compound & symmetry & system & lab value & theory & remark & result \\
\hline
NiWO4 & P2/c & - & - & spin-polarised G0W0@HSE06 (with r2SCAN+U's spin-orbit coupling added) & - & splitting of the conduction edge between the spins by G0W0 from HSE06 with spin-orbit coupling 0.00 eV; band gap by G0W0 from HSE06 with spin-orbit coupling 4.56 eV; margin from the conduction edge up to the lowest empty d level by G0W0 from HSE06 with spin-orbit coupling 0.00 eV \\
K3PtH5 & No. 127 & - & - & r2SCAN meta-GGA & - & density 3.41 g/cm³; energy above competing phases 4 meV/atom; cohesive energy 2.65 eV/atom \\
Ti2TaSn & No. 63 & (001) slab & - & r2SCAN meta-GGA & - & surface energy 1.94 J/m2 \\
CaPtGe & No. 198 & - & - & r2SCAN meta-GGA & - & formation energy -0.95 eV/atom \\
FeCo4Al & No. 156 & - & - & derived from the RPA on the volume (on r2SCAN's orbitals) & - & density by the RPA 7.66 g/cm³ \\
GdUSe4 & No. 44 & - & - & r2SCAN meta-GGA & - & computed band gap 0.00 eV \\
AcAs & No. 225 & - & - & r2SCAN meta-GGA & - & volume 33.4 Å³/atom \\
LiYAsH & No. 129 & (001) slab & - & r2SCAN+rVV10 & - & surface energy 1.11 J/m2 \\
Dy3Co6Ge5 & No. 71 & - & - & r2SCAN meta-GGA & - & volume 15.7 Å³/atom \\
FeCo & P4/mmm & no spin & FeCo (Pm-3m): volume = 11.66 Å³/atom (diffraction) & r2SCAN meta-GGA & - & volume 9.9 Å³/atom \\
KSbB2O6 & No. 9 & (10-1) slab & - & r2SCAN meta-GGA & may be polar & surface energy 0.85 J/m2 \\
Gd3ScO6 & No. 206 & - & - & r2SCAN meta-GGA & - & net magnetic moment 0.00 μB/atom \\